First-principles data

crystal; space group; case; experiment; functional; remark; result
Al1 Ga1 In1 P3(010) surface; Imm2; 7.9 Å film; -; PBEsol; -; E_surf 0.83 J/m²
Bi1 Sb3 Te6; P1; -; Bi1 Sb3 Te6 (alloy, R-3m): band gap = 0.17 eV (FTIR absorption edge); r2SCAN+D3(BJ); -; "theoretical largest E_g near the Fermi energy 0.440 eV; theoretical highest occupied to lowest unoccupied eigenvalue gap 0.440 eV"
Al2 Cu1(010) surface; Cmcm; 5.8 Å film; -; PBE+D3; -; WF 4.43 eV
Bi3SbSn4O14; R-3m; -; -; BLYP; doubtful; conduction-band effective mass 0.42 mₑ